AgCd2AlS4 (space group Pmn2_1) by hybrid DFT (HSE06) → calculated band gap 2.6 eV
In2AlBi3 (space group I-4m2), temperature: 300 by Boltzmann equation in PET-MAD, on a structure that the potential relaxed and DFT didn't → mean ratio of phonon linewidth to phonon frequency at 300 K from the Boltzmann equation with MLIP force constants 0.70 %, relative coherence contribution to the lattice thermal conductivity at 300 K (BTE, machine-learned potential) 0.38 %, four-phonon scattering rate normalized to the total rate for heat-carrying phonons at 300 K (BTE with MLP force constants) 33.9 %, mean free path above which phonons carry half of the heat at 300 K (Boltzmann transport, machine-learned potential) 457.4 nm
Fe3Ir8 (space group C2/m), (31-2) surface by DFT (r2SCAN) → E_surf 2.3 J/m²
MgCo2 (space group Fd-3m) by DFT (r2SCAN) → magnetization M 1.1 μB/atom
Ti3Nb2Mo (space group P2_1/m) by isotropic Eliashberg theory in r2SCAN → superconducting critical temperature Tc (isotropic Migdal–Eliashberg, r2SCAN) 6.8 K
LaBN2 (space group P-1) by DFT (r2SCAN) → V/N 13 A^3/atom [observed: volume = 12.64 Å³/atom (diffraction)]
angelellite (Fe4O3(AsO4)2) (space group P-1) by r2SCAN+U → bulk elastic modulus 131 GPa
VMo7 (space group P4/mmm) by DFT (PBEsol) → lowest principal resistivity ρ_min at 300 K (phonon scattering only) 5.95 μΩ-cm, electrical resistivity anisotropy ratio (max/min) 1.08, electron-phonon resistivity at 77 K in the Ziman approximation 0.59 μΩ-cm, relative temperature coefficient of the electron-phonon resistivity, d(ln ρ)/dT, at 300 K 0.389 % per K, Drude scattering time τ at 300 K 14.3 fs, Drude plasma frequency ωp from PBEsol 7.48 eV
(1 0 -1)-oriented BaAl4O7 surface (space group C2/c) by DFT (r2SCAN) → E_surf 1.4 J/m²
(1 0 1)-oriented BaCd surface (space group Cmcm) by r2SCAN+rVV10 → work function φ 2.6 eV
Ti2CN (space group R-3m) by DFT (r2SCAN) → V/N 10 A^3/atom
ErZrMn4Si4 (space group P4/mmm) by DFT (r2SCAN) → formation energy from the elements -0.6 eV per atom
HgZn2S3 (space group Fdd2), element: S, site: S2 by BSE on r2SCAN → BSE depth of the lowest-energy S K-edge XAS peak below the CBM -0.5 eV, linear dichroism in S K-edge XAS 0.03 Mb
barium yttrium oxide (space group Pnma) by r2SCAN0 → formation energy from the elements -3.6 eV per atom
Ba2ZnAs2 (space group Ibam) by r2SCAN with independent particles and HSE06's gap, at long wavelengths → Δn(ω→0) in the IPA 0.210, independent-particle refractive index in the long-wavelength limit 3.01
Ho2Re2C3 (space group C2/m), (001) surface by DFT (r2SCAN) → E_surf 1.8 J/m²
Zn2VN3 (space group Cmc21), wavelength: 405, thickness: 400, diameter: 20, bias: 0.8, gap: HSE06, bands: semilocal, electron mobility: 15 by a device simulation on DFT inputs (remark: with an input set by hand) → electron mobility in the photodiode 15.0 cm2/V·s
(2 2 1)-oriented NaMg4Sn2 surface (space group P4_2/mnm) by DFT (r2SCAN) → E_surf 0.7 J/m²
LiCu2Ge (space group Fm-3m), wavelength: 633, thickness: 10 by DFT (PBEsol) → colour coordinate a* -2, b* -21, CIELAB chroma C*ab 22, flat-surface solar absorptance 31 %, luminous transmittance in daylight (10 nm film) 55 %, photon-energy span of the hyperbolic band 0.00 eV
Mg3ZnN (space group Pm-3m) by DFT (r2SCAN) → ρ 3.30 g/cm³, energy relative to the most stable decomposition products 132 meV/atom, cohesive energy 2.66 eV per atom, DOS at the Fermi level 0.32 per eV per atom
(2 1 1)-oriented Cu2CdO4 surface (space group I4_1/a) by DFT (r2SCAN) → E_vac − E_VBM 6.2 eV
Ca2ZnN2 (space group I4/mmm) by hybrid DFT (HSE06) → calculated direct gap Eg^dir 1.97 eV [observed: smallest direct gap = 1.9 eV (crystalline Ca2ZnN2, powder)]
chalcopyrite CdGeP2 (space group I-42d) by PBEsol, with the gap widened to HSE06's → electronic dielectric constant with a scissor shift to the HSE06 band gap 10.2, static relative permittivity εr with the bandgap opened to match HSE06 12.6
Cr8O21 (space group P1) by HSE06, on the structure from r2SCAN → high-frequency dielectric constant 4.00
(1 -1 0)-oriented La4MgTi3O12 surface (space group P-1) by DFT (r2SCAN) → E_surf 1.3 J/m²
NaGd2Te3 (space group C2/m), temperature: 300 by Boltzmann equation in PET-OMat, on a structure that the potential relaxed and DFT didn't (remark: without scattering by electrons or spins; metallic, and in good metals electrons carry most of the heat; the lattice part leaves out scattering by electrons, so may be too high) → bb component of the lattice thermal conductivity tensor at 300 K (BTE with MLIP force constants) 3.03 W/mK, MLIP-based BTE lattice thermal conductivity along c at 300 K 3.60 W/mK
BaSn3S4 (space group Pm), (111) surface by r2SCAN+rVV10 → E_surf 0.5 J/m²
(1 0 0)-oriented Fe6Ga2B surface (space group Fm-3m) by DFT (r2SCAN) → E_surf 1.9 J/m²
ZnAlAsSe (space group R3m) by hybrid DFT (HSE06) → maximum directional lattice thermal conductivity κ_lat at T = 300 K (BTE with HSE06 force constants) 18.97 W/mK
Sr2AlNbO6 (space group Fm-3m) by Boltzmann equation in the hybrid HSE06 → off-diagonal fraction κOD/κL at 300 K from phonon Boltzmann transport at the HSE06 level 8.10 %, κL,max/κL,min at 300 K (HSE06, BTE) 1.00, phonon thermal conductivity κph in the direction where it is lowest, from the Boltzmann equation with HSE06 at 300 K 8.68 W/mK, HSE06-BTE average phonon linewidth normalized by frequency at 300 K 2.18 %, directionally averaged HSE06 κL at 300 K 8.68 W/mK
Ag3Hg2In3Te8 (space group P-4), temperature: 300 by Boltzmann equation in the hybrid HSE06 → direction-averaged lattice thermal conductivity κ_lat at 300 K from the HSE06 phonon BTE 1.34 W/mK, phonon thermal conductivity κph in the direction where it is lowest, from the Boltzmann equation with HSE06 at 300 K 1.27 W/mK, κL,max/κL,min at 300 K (HSE06, BTE) 1.08, HSE06-BTE average phonon linewidth normalized by frequency at 300 K 4.87 %
Ce2ZrO6 (space group P-3m1) by r2SCAN+rVV10 → bulk elastic modulus 213 GPa